{"compound": "C13H12N2O2", "space_group": "P-1, triclinic", "method": "HSE06+D3", "remark": "doubtful", "hole effective mass (harmonic mean over directions) [mₑ]": 4.493}
{"compound": "tungsten disulfide (WS2)", "space_group": "P-6m2, hexagonal", "method": "rVV10", "hole effective mass (harmonic mean over directions) [mₑ]": 0.873, "expt.": "WS2 (single layer, P63/mmc): hole mass = 0.39 m_e (monolayer, film, 300 K, parabolic fit of ARPES bands)"}
{"compound": "TiSn3S7Se", "space_group": "R3m, rhombohedral", "method": "WC", "hole effective mass (harmonic mean over directions) [mₑ]": 0.864}
{"compound": "C4H5N3O2", "space_group": "P1, triclinic", "system": "uniaxially strained by -2% along [010]", "method": "r2SCAN meta-GGA", "hole effective mass (harmonic mean over directions) [mₑ]": 1.630}
{"compound": "BeHg3S4", "space_group": "P-43m, cubic", "system": "P = 2 GPa", "method": "rMGGAC", "hole effective mass (harmonic mean over directions) [mₑ]": 0.923, "median energy of optical excitations [eV]": 6.177}
{"compound": "calcite-type indium borate", "system": "uniaxially strained by -2% along [1-100]", "method": "DFT-LDA", "hole effective mass (harmonic mean over directions) [mₑ]": 1.378, "energy difference ΔE with respect to the unstrained lattice [meV/atom]": 2.991, "σ (uniaxial, tension positive) [GPa]": -4.580}
{"compound": "Na2YBiTe4", "space_group": "P2/m, monoclinic", "method": "r²SCAN-L", "hole effective mass (harmonic mean over directions) [mₑ]": 0.421}
{"compound": "SbCl5", "space_group": "P21/c", "method": "rVV10", "hole effective mass (harmonic mean over directions) [mₑ]": 2.229}
{"compound": "Ba2LaAcO4Br2", "space_group": "Amm2, orthorhombic", "method": "TASK", "remark": "doubtful", "hole effective mass (harmonic mean over directions) [mₑ]": 5.048}
{"compound": "Sr2Ca2SiGe", "space_group": "Imma", "method": "r2SCAN meta-GGA", "hole effective mass (harmonic mean over directions) [mₑ]": 0.420}
{"compound": "AlHf2NbO8", "space_group": "I-4m2, tetragonal", "method": "DFT-LDA", "hole effective mass (harmonic mean over directions) [mₑ]": 1.945}
{"compound": "silver carbonate (Ag2CO3)", "space_group": "P2_1/m, monoclinic", "system": "uniaxially strained by +1% along [001]", "method": "DFT-LDA", "remark": "doubtful", "hole effective mass (harmonic mean over directions) [mₑ]": 1.280}
{"compound": "LaNi2TaO6", "space_group": "R3, rhombohedral", "method": "DFT (PBEsol)", "hole effective mass (harmonic mean over directions) [mₑ]": 2.589, "Hill shear modulus [GPa]": 54.02, "VRH Young's modulus [GPa]": 143.9, "elastic constant C11 [GPa]": 234.2, "elastic constant C12 [GPa]": 124.0}
{"compound": "C26H18Se2", "space_group": "P-1", "system": "at 1 GPa", "method": "r2SCAN meta-GGA", "remark": "doubtful", "hole effective mass (harmonic mean over directions) [mₑ]": 3.187}
{"compound": "Ba2Au4Sn2SeS5Te2", "space_group": "P1, triclinic", "system": "constrained to the Ba2Ag4Sn2SeS5Te2 lattice", "method": "vdW-DF", "hole effective mass (harmonic mean over directions) [mₑ]": 0.905}
{"compound": "Mg3WO6", "space_group": "R3, rhombohedral", "method": "DFT (PBEsol)", "hole effective mass (harmonic mean over directions) [mₑ]": 1.904, "Hill shear modulus [GPa]": 80.94, "VRH Young's modulus [GPa]": 206.6, "elastic constant C11 [GPa]": 279.9, "elastic constant C12 [GPa]": 113.6}
{"compound": "Ca2MgSO6", "space_group": "Fm-3m, cubic", "method": "DFT (PBEsol)", "remark": "doubtful", "hole effective mass (harmonic mean over directions) [mₑ]": 1.071}
{"compound": "C3H12AlN", "space_group": "R3m, rhombohedral", "system": "+1.2% (11-20) biaxial strain", "method": "v2-sregTM", "remark": "doubtful", "hole effective mass (harmonic mean over directions) [mₑ]": 3.467}
{"compound": "MgAl2Se2S2", "space_group": "P-4, tetragonal", "method": "DFT (PBEsol)", "remark": "doubtful", "hole effective mass (harmonic mean over directions) [mₑ]": 1.313}
{"compound": "C13H17I2N5O2Pt", "space_group": "P-1", "method": "rVV10", "hole effective mass (harmonic mean over directions) [mₑ]": 2.328}
{"compound": "C4H10N2S4", "space_group": "P2_1/c, monoclinic", "system": "+3% shear, axes [010] and [001]", "method": "DFT-LDA", "hole effective mass (harmonic mean over directions) [mₑ]": 1.318}
{"compound": "BaSrIn4O8", "space_group": "Pm, monoclinic", "system": "P = 8 GPa", "method": "DFT (PBEsol)", "hole effective mass (harmonic mean over directions) [mₑ]": 1.377}
{"compound": "LiCa2AgP2", "space_group": "P-6m2, hexagonal", "method": "DFT (PBEsol)", "hole effective mass (harmonic mean over directions) [mₑ]": 0.137, "Hill shear modulus [GPa]": 40.72, "VRH Young's modulus [GPa]": 100.2, "elastic constant C11 [GPa]": 143.9, "elastic constant C12 [GPa]": 52.58}
{"compound": "ScIn3AlN5", "space_group": "Imm2, orthorhombic", "method": "DFT (PBEsol)", "hole effective mass (harmonic mean over directions) [mₑ]": 0.701, "Hill shear modulus [GPa]": 55.23, "VRH Young's modulus [GPa]": 147.4, "νH": 0.335, "longitudinal wave speed cL in a polycrystal [km s⁻¹]": 6.229}
{"compound": "α-krypton difluoride", "system": "P = 4 GPa", "method": "r²SCAN+D3(BJ)", "remark": "doubtful", "hole effective mass (harmonic mean over directions) [mₑ]": 2.054}
{"compound": "CI3F", "space_group": "Pnma, orthorhombic", "system": "P = 1.5 GPa", "method": "HSE06+D3(BJ)", "remark": "doubtful", "hole effective mass (harmonic mean over directions) [mₑ]": 0.954}
{"compound": "Ag6AsPS6", "space_group": "R3, rhombohedral", "system": "P = 1.5 GPa", "method": "r2SCAN meta-GGA", "hole effective mass (harmonic mean over directions) [mₑ]": 0.513}
{"compound": "BeZnSn2As4", "space_group": "I-42m, tetragonal", "method": "SCAN", "hole effective mass (harmonic mean over directions) [mₑ]": 0.085}
{"compound": "gallium niobate (GaNbO4)", "space_group": "C2/m, monoclinic", "system": "under biaxial strain of +4.5% in the (001) plane, other dimensions fixed", "method": "DFT (PBEsol)", "remark": "doubtful", "hole effective mass (harmonic mean over directions) [mₑ]": 3.431}
{"compound": "Al2NP", "space_group": "R3m", "method": "AK13", "remark": "doubtful", "hole effective mass (harmonic mean over directions) [mₑ]": 0.454}
{"compound": "chalcopyrite silver gallium telluride", "system": "under biaxial strain of +1.5% in the (001) plane, other dimensions fixed", "method": "MS-PBEl", "hole effective mass (harmonic mean over directions) [mₑ]": 0.108}
{"compound": "HfZr2S5Te", "space_group": "P1, triclinic", "method": "rev-vdW-DF2", "hole effective mass (harmonic mean over directions) [mₑ]": 0.401}